Simulation summary

r2SCAN+rVV10 run on WC-type MoN finished: density of states N(E) averaged over approximately EF ± 0.2 eV = 0.522 states/eV per atom
PBE+D3(BJ) run on MoSTe in #186 finished: G_Hill = 45.31 GPa, Young's modulus (Voigt–Reuss–Hill average) = 108.3 GPa, elastic modulus C11 = 181.2 GPa, elastic modulus C12 = 38.92 GPa, elastic modulus C13 = 15.61 GPa
PET-MAD-S 1.6 (machine-learned potential) run on BeAu in #166 (remark: doubtful: it relaxed to a cell whose proportions differ from the given one's by over 8%) finished: volume = 13.6 Å³ per atom [measured: BeAu (P213): volume 12.71 Å³/atom (diffraction)]
r2SCAN+rVV10 run on CrO3 in #40, biaxially strained by -3.6% in the (001) plane, cell otherwise fixed (remark: doubtful: the k-points may have missed a band edge, or a crossing of bands) finished: electron effective mass m* = 4.78 m0
MACE-MPA-0+D3(BJ) (machine-learned potential) run on Cu8O3S in P-42m (remark: doubtful: it relaxed to a cell whose proportions differ from the given one's by over 8%; without LO-TO splitting) finished: highest optical phonon frequency at Γ = 596 cm-1
DFT-PBEsol run on Hg6Si2O7 in C2/m finished: minimum distance from Si to its nearest neighbors = 1.624 Å, longest Si–X distance (X = first-shell neighbor) = 1.655 Å
DFT-PBEsol run on Li3SbO4 in #139 (remark: without LO-TO splitting) finished: highest optical phonon frequency at Γ = 691 cm-1
DFT-PBE run on NiCoRuSi6 in #107 finished: density of states N(E) averaged over approximately EF ± 0.2 eV = 0.346 states/eV per atom
MACE-MPA-0 (machine-learned potential) run on AlZnPt in #216 finished: minimum optical phonon frequency ω_min at the Γ point (imaginary modes negative) = 164.7 cm-1
PET-OMAD-S (machine-learned potential) run on ordered PbSe0.25S0.25Te0.5 in #123 finished: minimum optical phonon frequency ω_min at the Γ point (imaginary modes negative) = -80.63 cm-1
DFT-PBE run on gamma-Ge3N4 in #227, [110] axis strained uniaxially by +1% finished: volume = 10.3 Å³ per atom
DFT (LDA) run on PbCl2 in Cmce, on the lattice of PbBr2 finished: theoretical min. direct gap = 3.131 eV [measured: unstrained PbCl2 (orthorhombic, Pnma): band gap 4.86 eV (5 K, from n=1 and n=2 excitons, assumed hydrogenic, exciton series)]
SevenNet-0 (machine-learned potential) run on NiCrTe2 in #164, [11-20] axis strained uniaxially by +3% finished: volume = 20.4 Å³ per atom
r2SCAN+D3(BJ) run on ordered MoSe1.25S0.75 in #8, [010] axis strained uniaxially by +1% finished: longest Mo–X distance (X = first-shell neighbor) = 2.535 Å, mean transverse normal strain = -0.215 %
PET-OMat-S (machine-learned potential) run on GaMnCu2Te4 in #82, biaxially strained by +1.6% in the (001) plane, cell otherwise fixed finished: ΔE vs. the undeformed cell = 4.312 meV per atom, average in-plane stress (tensile positive) = 1.498 GPa
DFT-PBEsol run on FeLi3N2 in #72, under an applied pressure of 12 GPa finished: unit cell dimension a = 4.598 Å, b = 9.086 Å, unit-cell edge length c = 4.511 Å, ρ = 3.689 g/cm^3, average nearest-neighbor distance ⟨dNN⟩ = 1.932 Å, minimum distance from N to its nearest neighbors = 1.860 Å [measured: FeLi3N2 (Ibam): a = 4.872, b = 9.677, c = 4.792 Å (powder, X-ray diffraction, on the paper's own axes)]
DFT-PBE run on ZnY in #221, in the LaZn lattice (remark: doubtful) finished: average electron speed at the Fermi level = 3.207 10⁵ m/s
HSE06@PBE run on ordered SnS0.5Se0.25Te0.25 in #6 finished: theoretical min. direct gap = 0.991 eV
PBE+D3(BJ) run on ZrHf2SSe5 in #156 finished: formation energy from the elements = -1.39 eV atom⁻¹
DFT (LDA) run on AlP in #205 finished: theoretical E_gap = 0.99 eV [measured: AlP (F-43m): band gap 2.45 eV (300 K)]
DFT-PBEsol run on NbTa2N3 in #189, under an applied pressure of 4 GPa finished: electronic DOS g(EF) = 0.122 states/eV per atom
DFT (LDA) run on Pb2Cs2F3Br3 in #25 (remark: doubtful: it includes the strain energy of another functional's geometry) finished: formation energy from the elements = -2.01 eV atom⁻¹
DFT-PBEsol run on PtKCsF6 in #216, [111] axis strained uniaxially by +1% finished: unit cell dimension a = 8.715 Å, ρ = 4.829 g/cm^3, average nearest-neighbor distance ⟨dNN⟩ = 2.201 Å, minimum distance from F to its nearest neighbors = 1.952 Å, longest F–X distance (X = first-shell neighbor) = 1.952 Å, mean transverse normal strain = -0.334 %
PBEsol+U run on Nb2FeAlBa4O12 in #38, [010] axis strained uniaxially by +1.5% finished: theoretical E_gap = 0.70 eV